Calculated properties

Compound	Space group	Case	Functional	Remark	Result	experimental value
thallium copper vanadium oxide (TlCu6VO8)	No. 44	-	r2SCAN	-	largest spin moment on one atom 3.280 μB	-
FeSi	P63/mmc	started as NiAs type	TPSS	doubtful	largest spin moment on one atom 1.090 μB	-
CrAlO2Cl2	No. 25	-	LDA+U	-	largest spin moment on one atom 2.882 μB	-
cobalt platinum carbide (Co3Pt3C)	No. 227	-	PBE	-	largest spin moment on one atom 1.880 μB	-
ordered MnTe0.5Se0.5	No. 156	(11-20)-layered antiferromagnetic order	PBE	-	largest spin moment on one atom 3.948 μB	-
MnZrSiO5	P-1	-	PBE+U	-	largest spin moment on one atom 4.620 μB	-
cobalt nickel fluoride (CoNiF4)	No. 65	+3.6% (001) biaxial strain, out-of-plane dimension fixed	mBJ	-	largest spin moment on one atom 2.862 μB	-
rhombohedral BiFeO3	R3c	-	r2SCAN	-	largest spin moment on one atom 3.747 μB	ordered moment 3.9 μB (for Fe, give or take 0.2, including the spin that spreads onto neighbouring oxygen, at 5 K, by inelastic neutron scattering, on a single crystal)
sodium nickel chromium fluoride (NaNiCrF6)	No. 102	-	PBE+U	-	largest spin moment on one atom 2.940 μB	-
SrCuNiF6	P-31c	-	PBE+U	-	largest spin moment on one atom 1.840 μB	-
iridium copper fluoride (IrCuF8)	No. 44	[100] axis strained uniaxially by -2.25%	PBEsol	-	largest spin moment on one atom 1.223 μB; energy relative to the unstrained cell 2.666 meV/atom; uniaxial stress, positive in tension -2.481 GPa	-
magnesium manganese selenide (MgMn2Se4)	No. 227	FM state	HSE03	-	largest spin moment on one atom 2.233 μB	-
HgCo3OF6	No. 36	-	PBE+U	-	largest spin moment on one atom 2.770 μB	-
europium silver copper phosphide (Eu2AgCuP2)	No. 187	-	SCAN	-	largest spin moment on one atom 6.604 μB	-
MnZnS2	Cm	+1% biaxial strain in the (010) plane	LDA	-	largest spin moment on one atom 3.823 μB	-
potassium vanadium oxide (K2V5O10)	No. 1	-	r2SCAN	-	largest spin moment on one atom 1.650 μB	-